Computed values

| crystal | space group | case | functional | remark | result | measured |
|---|---|---|---|---|---|---|
| Ba2MgAu6Si | R-3m | Pd substitutional on Au, 1 out of 18 | r2SCAN meta-GGA | - | lattice parameter a 6.780 angstrom; c-axis length 18.30 angstrom; average of the 6 shortest interatomic distances from the doping site 2.711 angstrom; ΔV_atom/V_atom -0.485 % | - |
| ZrSnS2Se2 | Cm | sheet, 2 layers | r2SCAN+D3(BJ) | - | mean NN distance 2.600 angstrom; thickness between the outermost atoms 9.333 angstrom; average interlayer distance d 6.120 angstrom | - |
| YHBrI | P6_3mc | two-dimensional (2D) nanosheet, 3-layer-thick film | HISS | - | theoretical VBM–CBM gap 4.4 eV | - |
| MgAgF4 | P21/c | neutral F vacancy (3-fold site), 24-atom cell, from the pure elements | PET-MAD-S 1.6 (machine-learned potential) | - | formation energy 2.3 eV | - |
| Ga3Al2P2Sb3 | Cm | (010) facet, t_film = 8.3 Å | r2SCAN meta-GGA | - | surface energy 0.7 J m-2 | - |
| Mn4FeAl5 | P4/mmm | (110) surface, 7.9 Å film | r2SCAN meta-GGA | - | near-Fermi-level density of states (DOS, window half-width ≈ 0.2 eV) 0.532 states/eV per atom; spin polarization P close to the Fermi level -49.92 %; highest spin moment of any atom 3.458 μ_B | - |
| magnesium acetylide (MgC2) | P4_2/mnm | (100) facet, t_film = 7.8 Å | r2SCAN+rVV10 | - | CBM depth below vacuum 3.9 eV | - |
| palladium(II) selenide (PdSe) | P4_2/mmc | (101) facet, t_film = 6.3 Å | DFT (PBEsol) | - | theoretical minimum direct band gap 0.468 eV | - |
| Pd13Al9 | P-3m1 | Pt substituting for Pd (site 1 of 4), 1 in 26 | SCAN+rVV10 | - | near-Fermi-level density of states (DOS, window half-width ≈ 0.4 eV) 0.300 states/eV per atom | - |
| AgCuIn2Te4 | I-42m | (100) facet, t_film = 9.5 Å | HSE06 hybrid DFT | - | surface energy 0.6 J m-2 | - |
| LuLi2Ag3 | P-3m1 | - | SOGGA | - | average volume per atom 17 Å³/atom | - |
| In4GaAs5 | I-4m2 | - | HSE06 hybrid DFT | - | theoretical widest DOS gap near the Fermi level E_F 0.436 eV; theoretical HOMO-LUMO gap 0.436 eV | In0.8Ga0.2As (alloy, zinc blende, F-43m): band gap 0.51 eV (film, 300 K, photoluminescence) |
| niobium monoxide (NbO) | Pm-3m | Pt substitutional on Nb, 1 out of 12 | HSE06 hybrid DFT | - | near-Fermi-level density of states (DOS, window half-width ≈ 0.4 eV) 0.279 states/eV per atom | - |
| Zr2Sb | I4/mmm | - | DFT (PBEsol) | - | average volume per atom 22 Å³/atom | - |
| indium antimonide (InSb) | Cmcm | Mn substitutional on In (site 1 of 2), 16.7% Mn substitution | r2SCAN meta-GGA | - | near-Fermi-level density of states (DOS, window half-width ≈ 0.4 eV) 0.364 states/eV per atom; spin polarization P close to the Fermi level 2.41 %; M_tot per cell 4.769 μ_B; highest spin moment of any atom 4.640 μ_B | - |
| Ti4AuC2As | P-6m2 | (11-20) facet, t_film = 6.2 Å | HSE06 hybrid DFT | doubtful: it includes the strain energy of another functional's geometry | surface energy 2.1 J m-2 | - |
| CsTiO6I | P312 | neutral native Cs interstitial, 27-atom host supercell, chemical potentials taken from the elemental phases | DFT (PBEsol) | - | formation energy -1.5 eV | - |
| Fe3Ni4Ga | I4/mmm | (100) surface, 3.5 Å film | SevenNet-l3i5 (machine-learned potential) | - | surface energy 1.7 J m-2 | - |
| YSc7 | Fm-3m | neutral vacant Y site, 32-atom supercell | r2SCAN meta-GGA | - | near-Fermi-level density of states (DOS, window half-width ≈ 0.4 eV) 1.853 states/eV per atom | - |
| NaRhS2 | P-3m1 | - | BEEF-vdW | - | ΔH_f -0.8 eV/atom | - |
| Hf2Ti2CN3 | P4/mmm | Si substitutional on C, 1 out of 4 | r2SCAN meta-GGA | - | lattice parameter a 4.450 angstrom; c-axis length 4.507 angstrom; average of the 6 shortest interatomic distances from the doping site 2.378 angstrom; ΔV_atom/V_atom 3.364 % | - |
| La3BiO7 | Cmcm | Ca substitutional on La (7-fold site), 1 out of 12 | SevenNet-l3i5 (machine-learned potential) | - | energy of substitution 2.9 eV | - |
| Hf6PtTe2 | P-62m | - | r2SCAN meta-GGA | - | ΔH_f -0.6 eV/atom | - |
| Ge3Se2Te | P3m1 | Cl substitutional on Se (site 1 of 2), 1 out of 8 | rVV10 | - | theoretical widest DOS gap near the Fermi level E_F 0.475 eV; theoretical HOMO-LUMO gap 0.000 eV | - |
| PtPd2Ni5 | Pmm2 | neutral vacant Pt site, 32-atom host supercell, chemical potentials taken from the elemental phases | r2SCAN+rVV10 | doubtful: it includes the strain energy of another functional's geometry | formation energy 2.1 eV | - |
| K2AuAsS4 | P2_1/m | neutral S antisite on the Au site, 32-atom host supercell, chemical potentials taken from the elemental phases | r2SCAN+D3(BJ)-ATM | doubtful: it includes the strain energy of another functional's geometry | formation energy 1.0 eV | - |
| Cr5Ir | P4/mmm | neutral vacant Ir site, 24-atom supercell | DFT (PBEsol) | doubtful | near-Fermi-level density of states (DOS, window half-width ≈ 0.4 eV) 1.020 states/eV per atom; spin polarization P close to the Fermi level 10.38 %; M_tot per cell 3.342 μ_B; highest spin moment of any atom 0.610 μ_B | - |
| Hf3Co2Au3 | P-62m | Pt substitutional on Au, 1 out of 9 | HSE06 hybrid DFT | - | near-Fermi-level density of states (DOS, window half-width ≈ 0.4 eV) 0.391 states/eV per atom | - |
| La2NiZn3 | Pmm2 | Cd substitutional on Zn (next to 1 Ni and 2 Zn), 1 out of 12 | AM05 | doubtful: it includes the strain energy of another functional's geometry | energy of substitution 0.0 eV | - |
| Ba4Rh2AuZn | P-6m2 | (11-20) facet, t_film = 9.0 Å | DFT-LDA | - | near-Fermi-level density of states (DOS, window half-width ≈ 0.2 eV) 0.693 states/eV per atom | - |
| ScPtZn | P31m | neutral Sc antisite on the Zn site, 27-atom supercell | HSE06 hybrid DFT | - | near-Fermi-level density of states (DOS, window half-width ≈ 0.4 eV) 0.529 states/eV per atom | - |
| RuAsSe | P2_1 | (100) facet, t_film = 11.2 Å | DFT-LDA | doubtful: it includes the strain energy of another functional's geometry | surface energy 1.1 J m-2 | - |